DFT results

crystal, symmetry, system, experimental value, theory, remark, result
TaCuAl, Imma, -, -, HSE, -, theoretical band gap 0.00 eV
CdHgZn2S4, I-42m, in the unit cell of MgHgZn2S4, -, r²SCAN, -, mean distance to the nearest neighbour 2.376 Å; mean distance from the Cd site to its 4 nearest neighbours 2.505 Å
NaLaTi2O6, R3, -, -, HSE, -, volume 11.5 Å³ per atom
RhPt5, C2/m, +3.6% uniaxial strain along [100], -, r2SCAN+SOC, -, volume 15.2 Å³ per atom
Be2SrAs2, P-3m1, -, -, r²SCAN, doubtful: two programs disagree under PBEsol, lattice constant c 7.101 Å
Fe3Pt6MnNi2, C2/m, -, -, MACE-MPA-0 (machine-learned potential), not the ground state, shear modulus (Hill average) 79.04 GPa; Young's modulus (Hill average) 209.1 GPa; highest zone-centre vibration of the computed cell 233.1 cm⁻¹; energy of mixing from FePt2Ni and FePt2Mn in the Cmmm structure -16.86 meV/atom; Poisson's ratio (Hill average) 0.323; longitudinal speed of sound in a polycrystal 4.493 km/s
ReRh2, Immm, -, -, WC, -, volume 13.9 Å³ per atom
Ti2RuSi2, Immm, (001) plane strained biaxially by -0.8%, -, r²SCAN, without LO-TO splitting, top optical phonon 530 cm⁻¹
Ir2SeSF2, Pm, -, -, DD-r2SCANH+SOC, -, theoretical band gap 2.18 eV
Fe2Co2Al, R-3m, -, -, PBEsol+SOC, -, "density of states within about 0.2 eV of the Fermi level 0.543 states/eV per atom; largest spin moment on one atom 2.505 μB; largest orbital moment on one atom, in size 0.057 μB"
Si3Ge2C, Imm2, -, -, HSE, -, volume 16.9 Å³ per atom
NiAuSn, I4/mmm, -1.5% uniaxial strain along [100], -, r2SCAN+rVV10, -, "density of states within about 0.2 eV of the Fermi level 0.625 states/eV per atom; energy relative to the unstrained cell 1.267 meV/atom; uniaxial stress, positive in tension -1.544 GPa"
Cd4HgZnTe6, P3m1, -, -, DFT-LDA, -, hole mass (harmonic mean over directions) 0.119 m_e
In5Al3Sb8, R3m, -, -, r²SCAN, -, lowest optical phonon at the zone centre (negative if imaginary) 20.81 cm⁻¹
Sr2CuZn, R3m, -, -, r2SCAN+SOC, -, volume 32.8 Å³ per atom
SrAg2Se2, P-3m1, -, -, DFT-LDA, -, bulk modulus 64 GPa
ZrFeRhGa, F-43m, -, -, BLYP, -, volume 15.5 Å³ per atom
BaSrCa2Sb2O, I4mm, -1.2% biaxial strain in the (001) plane, -, PBEsol0, -, "theoretical smallest direct gap 1.759 eV; energy relative to the unstrained cell 2.921 meV/atom; mean in-plane stress, positive in tension -1.408 GPa"
PbTe, P63/mmc, "under uniaxial strain of +1.6% in the [11-20] direction, other dimensions fixed", -, GFN1-xTB (tight binding), -, lowest optical phonon at the zone centre (negative if imaginary) 47.66 cm⁻¹
B3 BeS, -, uniaxial [110] strain of -2%, unstrained BeS (F-43m): band gap 5.5 eV, r2SCAN+D3(BJ), -, theoretical band gap 3.37 eV
Mo2C, P-3m1, -, -, GGA-PBEsol, -, volume 12.3 Å³ per atom
V2Os3, I4/mmm, -, -, GGA-PBEsol, -, volume 13.6 Å³ per atom
Mo3AlNi2, P3m1, -, -, GGA-PBEsol, -, density of states within about 0.2 eV of the Fermi level 0.997 states/eV per atom
InGaZnO4, R3m, at 5 GPa, "InGaZnO4 (R-3m) at ambient pressure: band gap 3.27 eV (powder, optical gap)", GW (G0W0 from r2SCAN), -, theoretical band gap 3.33 eV
CdGaAsS, R3m, -, -, r²SCAN, -, volume 23.9 Å³ per atom
WCrN, P4/nmm, -, -, HSE, -, volume 10.4 Å³ per atom
L12 TiCo3, -, (110) plane strained biaxially by +2.4%, -, WC, -, net moment 0.68 μB per atom
anti-K2NiF4-type Ca4Bi2O, -, +3% [100]/[001] shear strain, -, DFT-LDA, -, energy relative to the unstrained cell 1.774 meV/atom; shear stress 0.762 GPa
WPd2, Immm, -, -, SevenNet-0 (machine-learned potential), -, energy of formation -0.09 eV per atom
NbRu4Al3, Pmmm, -, -, GGA-PBEsol, without LO-TO splitting, top optical phonon 345 cm⁻¹
Mg4ZnS5, R3m, -, -, r²SCAN, -, lowest optical phonon at the zone centre (negative if imaginary) 47.39 cm⁻¹
hcp Tl, -, -, "band gap 0 eV (a metal, no gap)", GGA-PBEsol, -, theoretical band gap 0.00 eV